When cubic perovskite BiAlO3 (Pm-3m) (at 8 GPa) is calculated with DFT (PBEsol), the a-axis length is 3.709 angstrom, the density ρ is 9.242 g/cm³, the mean nearest-neighbor separation is 2.008 angstrom, the shortest Bi–neighbor distance in the first coordination shell is 2.623 angstrom, the longest Bi bond length in the first coordination shell is 2.623 angstrom and the relative volume variation is -3.547 %. Experimentally, BiAlO3 (perovskite, R3c) at ambient pressure has a density of 8.201 g/cm³ (from unit-cell volume).
We ran DFT (PBE) on brookite titanium dioxide (#61) ((100) plane strained biaxially by +3%) and found that its a-axis length is 5.026 angstrom, its unit-cell parameter b is 9.537 angstrom, its c-axis lattice parameter is 5.670 angstrom, its density ρ is 3.904 g/cm³, its mean nearest-neighbor separation is 1.877 angstrom and its shortest Ti–neighbor distance in the first coordination shell is 1.862 angstrom. Experimentally, TiO2 (Pbca) has a = 5.138 Å (single crystal, 298 K, single-crystal X-ray diffraction, on the paper's own axes). Experimentally, unstrained TiO2 (brookite, Pbca) has a density of 4.11 g/cm³.
We ran DFT (PBEsol) on α-gallium oxide (uniaxially strained by -1.2% along [11-20]) and found that its a-axis length is 5.009 angstrom, its c-axis lattice parameter is 13.49 angstrom, its density ρ is 6.424 g/cm³, its mean nearest-neighbor separation is 1.923 angstrom, its shortest O–neighbor distance in the first coordination shell is 1.921 angstrom and its longest O bond length in the first coordination shell is 2.092 angstrom. In experiments on unstrained Ga2O3 (alpha, R-3c), the density is 6.44 g/cm³. In experiments on unstrained Ga2O3 (corundum type, R-3c), a = 4.98, c = 13.49 Å.
When MoSeTe (#187) ((0001) plane strained biaxially by -2%) is calculated with rev-vdW-DF2, the a-axis length is 3.349 angstrom, the c-axis lattice parameter is 27.34 angstrom, the density ρ is 7.567 g/cm³, the mean nearest-neighbor separation is 2.612 angstrom, the shortest Te–neighbor distance in the first coordination shell is 2.703 angstrom and the longest Te bond length in the first coordination shell is 2.711 angstrom.
We ran DFT (PBE) on VPtNi (#44) ((010) plane strained biaxially by -1.2%) and found that its a-axis length is 2.656 angstrom, its unit-cell parameter b is 3.716 angstrom, its c-axis lattice parameter is 7.925 angstrom, its density ρ is 12.94 g/cm³, its mean nearest-neighbor separation is 2.612 angstrom and its shortest Ni–neighbor distance in the first coordination shell is 2.612 angstrom.
We ran DFT (PBE) on V₂TaTiC₄ (#13) ((100) plane strained biaxially by +1.5%) and found that its a-axis length is 5.206 angstrom, its unit-cell parameter b is 6.165 angstrom, its c-axis lattice parameter is 5.332 angstrom, its density ρ is 7.817 g/cm³, its mean nearest-neighbor separation is 2.124 angstrom and its shortest V–neighbor distance in the first coordination shell is 2.096 angstrom.
When Ti₆NbN₇ (#166) (uniaxially strained by -2.25% along [0001]) is calculated with DFT (PBE), the a-axis length is 3.035 angstrom, the c-axis lattice parameter is 50.86 angstrom, the density ρ is 5.871 g/cm³, the mean nearest-neighbor separation is 2.122 angstrom, the shortest Ti–neighbor distance in the first coordination shell is 2.107 angstrom and the longest Ti bond length in the first coordination shell is 2.126 angstrom.
When Ti₂NbVO₈ (#8) ((001) plane strained biaxially by +1%) is calculated with DFT (PBEsol), the a-axis length is 12.46 angstrom, the unit-cell parameter b is 3.816 angstrom, the c-axis lattice parameter is 6.525 angstrom, the density ρ is 4.122 g/cm³, the mean nearest-neighbor separation is 1.870 angstrom and the shortest Ti–neighbor distance in the first coordination shell is 1.844 angstrom.